First-principles data

La16Si11Sb (P-4, No. 81), (100) slab; DFT (r2SCAN); surface energy 1.0 J/m2
InBF4 (Pnma, No. 62); DFT (r2SCAN); hole self-trapping energy 2.006 eV; depth of the self-trapped hole's level 4.19 eV
palmierite-type Ba3V2O8; DD-RSH-CAM with spin-orbit coupling; calculated band gap 7.2 eV; vs experiment: band gap 3.8 eV (powder, diffuse reflectance)
AgIn2AsTe2 (I-4m2); hybrid DFT (HSE06); net moment 0.0 μB/atom
CaV4O10 (Pmm2, No. 25); r2SCAN+U; volume 13 Å³/atom
Ni7ZnP2 (I4/mmm, No. 139), (116) slab, slab: large; RPBE; adsorption energy of N by RPBE -0.27 eV; adsorption energy of O by RPBE -0.05 eV; adsorption energy of N less that of O by RPBE -0.219 eV
Ba2SrI6 (P-62m, No. 189); r2SCAN+rVV10; energy of formation -2.0 eV/atom
Al5Ge (Cmmm), (010) surface; DFT (PBEsol); surface energy 0.9 J/m2